DD-RSH-CAM with spin-orbit coupling gives Si2Se (Cmcm) a computed bandgap difference (lowest direct − fundamental, DD-RSH-CAM) of 0.00 eV.
r2SCAN+U+rVV10 predicts that molybdenum triiodide (#193) has a rigidity modulus of 6 GPa and a Young's modulus of elasticity of 16 GPa.
r2SCAN+rVV10 predicts that Y4ZnTe3 (Pm-3m) has a volumetric mass density of 5.92 g/cm^3, a decomposition energy (negative if stable) of 85 meV atom⁻¹, an atomization energy per atom of 4.55 eV/atom and an electronic density of states at the Fermi level N(EF) of 0.49 per eV per atom.
r2SCAN gives SrMgPt (Pnma) a volumetric mass density of 7.07 g/cm^3, a decomposition energy (negative if stable) of -35 meV atom⁻¹, an atomization energy per atom of 3.86 eV/atom and an electronic density of states at the Fermi level N(EF) of 0.31 per eV per atom.
r2SCAN's bands fitted to HSE06's (with spin-orbit coupling) gives Cs2Cu2TiSe4 (#132) a bandgap of the input band structure (HSE06 with spin-orbit coupling, negative if the bands overlap) of 2.23 eV.
Ziman's formula (on r2SCAN's electron-phonon coupling, with PBEsol's spin-orbit correction) gives HfRhGe (#189) a r2SCAN phonon-limited temperature coefficient of resistivity α at 300 K with any correction for spin-orbit coupling of 0.348 % per K.
r2SCAN gives Ga4GeSb2Se (#121) (temperature: 600, carriers: electrons, doping: 19) an AMSET input longitudinal modulus of 101 GPa.
r2SCAN+rVV10 predicts that MgGaAlS4 (#82) has a Debye velocity vD of 3.28 km/s, a maximum speed of sound in any direction of 5.93 km/s, a minimum sound velocity over all directions of 2.12 km/s, a Zac (polycrystalline) of 14.6 MRayl and an amorphous limit of the lattice thermal conductivity at 300 K from the Cahill model of 0.74 W/m·K.
r2SCAN, harmonic predicts that ilmenite-type CuVO3 (R-3) (element: Cu) has a lowest zone-centre optical mode frequency calculated with r2SCAN (negative if imaginary) of 122 cm-1, a highest Γ-point phonon frequency without LO-TO splitting (r2SCAN) of 711 cm-1, a softest cell-doubling zone-boundary phonon in r2SCAN (imaginary frequencies given as negative) of 51 cm-1, a most negative vibrational frequency with the r2SCAN meta-GGA (0 if all frequencies are real) of 0 cm-1, an upper limit of the r2SCAN phonon spectrum of 733 cm-1 and a r²SCAN mean phonon frequency of 353 cm-1.
r2SCAN with the coupling to phonons predicts that B2 YIn (Pm-3m) has a Sommerfeld coefficient γ (r2SCAN, SOC-corrected where applicable) of 2.70 mJ/(mol K²).
HSE06 gives Ag2ZnSiTeSe3 (Cm) a computed direct band gap of 1.18 eV.
Experiment gives Hf3Ni2Si3 (Cmcm) a volume of 15.35 Å³/atom (diffraction). r2SCAN predicts that Hf3Ni2Si3 (#63) has a volume of 15.1 A^3/atom.
r2SCAN+rVV10 gives Sc5AsTe5 (#12) a volumetric mass density of 5.42 g/cm^3, a decomposition energy (negative if stable) of 45 meV atom⁻¹, an atomization energy per atom of 4.76 eV/atom and an electronic density of states at the Fermi level N(EF) of 0.43 per eV per atom.
r2SCAN gives the (121) surface of HfVMo (Imma) a surface energy of 2.58 J/m2.
the Boltzmann equation for a metal (on r2SCAN's electron-phonon coupling, with PBEsol's spin-orbit correction) predicts that PdSn4 (Ccce) has an electron mean free path λ at 300 K (r2SCAN, with any SOC correction) of 6.8 nm, an intrinsic (phonon-limited) resistivity ρ at 300 K of 32.95 uOhm cm, a line resistivity at 8 nm linewidth and 300 K (square cross-section, r2SCAN with any spin-orbit coupling correction) of 50.1 uOhm cm, a Drude relaxation time at 300 K (r2SCAN, with any spin-orbit correction) of 8.0 fs, a resistivity anisotropy ρ_max/ρ_min (r2SCAN, with any spin-orbit correction) of 1.12 and a phonon-limited resistivity at 300 K along the most conductive direction (r2SCAN, with any spin-orbit correction) of 31.20 uOhm cm.
r2SCAN predicts that HfNb5 (#65) has a computed electronic band gap of 0.00 eV.